Calculations on Li2AgSn (No. 216) with PET-MAD-S 1.6 (machine-learned potential) (remark: without LO-TO splitting) yield an ω_max(Γ) of 339 1/cm.

Calculations on Ba2LaTaO6 (No. 87) with PET-MAD-S 1.6 (machine-learned potential) (remark: without LO-TO splitting) yield an ω_max(Γ) of 772 1/cm.

Calculations on Pd5SnSe2 (No. 139) (-3% (001) biaxial strain) with r2SCAN+D3(BJ) (remark: without LO-TO splitting) yield an ω_max(Γ) of 244 1/cm.

With r2SCAN, we obtain for In3Al2As4Sb (No. 160) (at the lattice parameters of Ga3Al2As4Sb) (remark: without LO-TO splitting) an ω_max(Γ) of 413 1/cm.

Calculations on V5Si (No. 65) with r2SCAN (remark: without LO-TO splitting) yield an ω_max(Γ) of 396 1/cm.

With r2SCAN, we obtain for CsCdAs (No. 12) (at the lattice parameters of CsZnAs) (remark: without LO-TO splitting) an ω_max(Γ) of 240 1/cm.

With LDA, we obtain for SrCaMgAsBi (No. 36) (remark: without LO-TO splitting) an ω_max(Γ) of 270 1/cm.

Calculations on Mg2HfO4 (C2/m) with r2SCAN (remark: without LO-TO splitting) yield an ω_max(Γ) of 744 1/cm.

With r2SCAN, we obtain for Sr2Lu2Cu2Se3S3 (No. 8) (+1.5% [010] uniaxial strain) (remark: without LO-TO splitting) an ω_max(Γ) of 287 1/cm.

Calculations on CdAlSiN3 (No. 4) (-3% (100) biaxial strain) with HSEsol (remark: without LO-TO splitting) yield an ω_max(Γ) of 964 1/cm.

With r2SCAN+D3(BJ), we obtain for CsRb2TaTe4 (I-42m) (remark: without LO-TO splitting) an ω_max(Γ) of 212 1/cm.

With PBEsol, we obtain for YInO3 (No. 62) (external pressure of 3 GPa) (remark: without LO-TO splitting) an ω_max(Γ) of 626 1/cm. In the lab, YInO3 (P63cm) at ambient pressure shows a highest zone-centre phonon of 611 cm⁻¹ (powder, 295 K, Raman).

Calculations on ZrRuNiAl (No. 216) with PET-OMat-S (machine-learned potential) (remark: without LO-TO splitting) yield an ω_max(Γ) of 273 1/cm.

Calculations on Al3SbSe2 (Immm) (at 0.5 GPa) with PBEsol (remark: without LO-TO splitting) yield an ω_max(Γ) of 289 1/cm.

Calculations on Cu2ZnGeS2Te2 (No. 42) (external pressure of 4 GPa) with r2SCAN (remark: without LO-TO splitting) yield an ω_max(Γ) of 329 1/cm.

With PBEsol, we obtain for GaAlAsBi (No. 156) (remark: without LO-TO splitting) an ω_max(Γ) of 310 1/cm.